First-principles data

Crystal	Space group	Case	Theory	Remark	Result	experiment
Cu2WBr6	R-3	-	r2SCAN+rVV10	-	DOS near E_F (about ±0.2 eV) 0.389 states/eV per atom; spin polarization around the Fermi energy 99.96 %; polycrystalline shear modulus in the Voigt-Reuss-Hill approximation 10.19 GPa; VRH-averaged elastic modulus E 26.72 GPa; stiffness matrix element C11 50.59 GPa; stiffness matrix element C12 26.77 GPa	-
Ba2TaSnO6	P4/mmm	-	rSCAN	-	DOS near E_F (about ±0.2 eV) 0.099 states/eV per atom	-
AuTa	Pmmn, No. 59	-	PET-OMAD-S (machine-learned potential)	without LO-TO splitting	highest optical phonon frequency at Γ 157 cm⁻¹	-
AsCdGaS	R3m, No. 160	-	LDA	without LO-TO splitting	highest optical phonon frequency at Γ 322 cm⁻¹	-
F6HfNb	Fm-3m, No. 225	-	PBEsol	doubtful: a missing or small moment may come from starting with too little spin, or none; without LO-TO splitting	highest optical phonon frequency at Γ 538 cm⁻¹	-
C4Mo2SiTa	P3m1, No. 156	-	SevenNet-l3i5 (machine-learned potential)	doubtful: it relaxed to a cell whose proportions differ from the given one's by over 8%	heat of formation 0.15 eV atom⁻¹	-
layered hexagonal MgMoN2	-	+3% biaxial strain in the (0001) plane, other dimensions held	HSE12	-	computed minimum direct band gap 2.384 eV	-
Be2Hg4Se5Te	Cm, No. 8	-	PBEsol	-	average volume per atom 24.9 Å^3/atom	-
tetragonal perovskite O3PbTi	-	+2% biaxial strain in the (110) plane	r2SCAN	without LO-TO splitting	highest optical phonon frequency at Γ 759 cm⁻¹	unstrained O3PbTi (tetragonal perovskite, P4mm): highest zone-centre phonon 626.8 cm⁻¹ (ceramic, 300 K, unpolarised Raman)
ordered Ga0.5Al0.5Sb	R3m, No. 160	-	HSE06	-	computed bandgap energy 0.96 eV	-
In6PSbTe4	C2/m, No. 12	-	AM05	-	computed bandgap energy 0.00 eV	-
InO12Sc7	Pm, No. 6	-	HSE06	-	electron band mass 1.14 mₑ	-
AlNaSnTe4	I-4, No. 82	-	LDA	-	electron band mass 0.35 mₑ	-
Bi4CdSr4Zn	Cm, No. 8	-	PBEsol	-	average volume per atom 33.5 Å^3/atom	-
InN3Sc2	I-4m2, No. 119	-	PET-OMat-S (machine-learned potential)	-	average volume per atom 15.1 Å^3/atom	-
AsBaISr	R3m, No. 160	-1.6% biaxial strain in the (11-20) plane	vdW-DF2	-	average volume per atom 40.8 Å^3/atom	-
zinc-blende InP	F-43m	-	PBEsol	-	average lattice thermal conductivity at 300 K 66.66 W m⁻¹ K⁻¹; lattice thermal conductivity (κ_xx + κ_yy + κ_zz)/3 at 300 K with one isotope per element 67.39 W m⁻¹ K⁻¹	thermal conductivity 68 W/(m K) (300 K, handbook value)
In4AlPAs4	Imm2	+1% uniaxial strain along [100]	PET-OMAD-S (machine-learned potential)	-	average volume per atom 26.6 Å^3/atom	-
Al2Ga2In3P7	R3m, No. 160	-	PBE0	-	computed minimum direct band gap 2.442 eV	-
Ge5Si	P3m1, No. 156	-	r2SCAN	-	average volume per atom 22.3 Å^3/atom	-
CuAu-ordered CuInS2	P-4m2	+0.5% biaxial strain in the (001) plane	HSE06	-	out-of-plane strain normal to (001) -0.643 %	-
PPdY	P63/mmc, No. 194	on the lattice of LaPdP	r2SCAN	-	DOS near E_F (about ±0.2 eV) 0.352 states/eV per atom	-
YNiGe2	R-3m	-	OFR2	-	average volume per atom 17.4 Å^3/atom	-
O2RbTl	R3m, No. 160	-	LDA	-	computed bandgap energy 0.91 eV	-
CoGaLa2O6	R-3, No. 148	on the lattice of La2InGaO6	HSE06	-	magnetization M 0.40 μB per atom	-
ErIn2N6Sc3	P3m1, No. 156	-	SOGGA	doubtful: the cell isn't fully relaxed	average volume per atom 12.0 Å^3/atom	-
Br4S4TiZr	C2, No. 5	-	r2SCAN+D3(BJ)	-	cell length a 6.656 Å; b 11.80 Å; c lattice constant 6.926 Å; calculated density 3.853 g cm⁻³; average nearest-neighbor distance ⟨d_NN⟩ 2.379 Å; conventional unit-cell parameter β 111.6 degrees	-
ScO2	P-1	-	r2SCAN	-	longest Sc bond length in the first coordination shell 2.324 Å	-
Bi4GaIn5P2	C2, No. 5	-	r2SCAN	-	calculated density 6.551 g cm⁻³; average nearest-neighbor distance ⟨d_NN⟩ 2.636 Å; cell length a 14.34 Å; b 6.387 Å; c lattice constant 8.988 Å; conventional unit-cell parameter β 108.2 degrees	-
MoN2Zn	P63/mmc, No. 194	-1.5% biaxial strain in the (10-10) plane	PBEsol	-	lowest optical phonon frequency at Γ (imaginary shown as negative) 77.04 cm⁻¹	-
LaPdGa2Si	Imm2	-	PBEsol	-	average volume per atom 18.5 Å^3/atom	-
HfTiZnGa	I-4m2	-	HSE06	-	average volume per atom 16.9 Å^3/atom	-